Simulation summary

PBEsol0 gives Sb4Al2P3As3 in P3m1, trigonal a calculated band gap Eg of 1.0 eV. HSEsol predicts that ScYAl2O6 in P-3m1, trigonal has a calculated minimum direct band gap of 5.893 eV. GGA-PBE gives VCrMo2N4 in P-3m1, trigonal (under biaxial strain of -2.4% in the (0001) plane) (remark: doubtful) an electronic DOS in a window of about ±0.2 eV centered on the Fermi energy of 0.575 states/eV per atom, a ΔE vs. the undeformed cell of 23.81 meV/atom and a mean in-plane stress (negative in compression) of -17.71 GPa. LDA (VWN) predicts that WN in P63mc, hexagonal (under biaxial strain of +3% in the (0001) plane) has an electronic DOS in a window of about ±0.2 eV centered on the Fermi energy of 0.748 states/eV per atom and a mean Fermi velocity ⟨vF⟩ of 3.548 10⁵ m/s. GGA-PBE predicts that Sn2Si3C2Ge3 in R3m, rhombohedral (+2.4% biaxial strain parallel to (0001), zero out-of-plane strain) has an electronic DOS in a window of about ±0.2 eV centered on the Fermi energy of 0.061 states/eV per atom, a ΔE vs. the undeformed cell of 11.89 meV/atom and a mean in-plane stress (negative in compression) of 3.892 GPa. GGA-PBE predicts that La2PbTiO6 in R-3, rhombohedral (+3.6% biaxial strain parallel to (0001), zero out-of-plane strain) has a mean nearest-neighbor separation of 2.174 Å, a minimum distance from Pb to its nearest neighbors of 2.637 Å and a distance from lead to the furthest atom in its first coordination sphere of 2.637 Å. GGA-PBE gives L12 TiRh3 a volume of 14 Å³ per atom. Experimentally, it has a volume of 13.96 Å³/atom (diffraction). LDA gives WMo3Te8 in Imm2, orthorhombic a reciprocal of the direction-averaged inverse hole effective mass of 1.375 mₑ.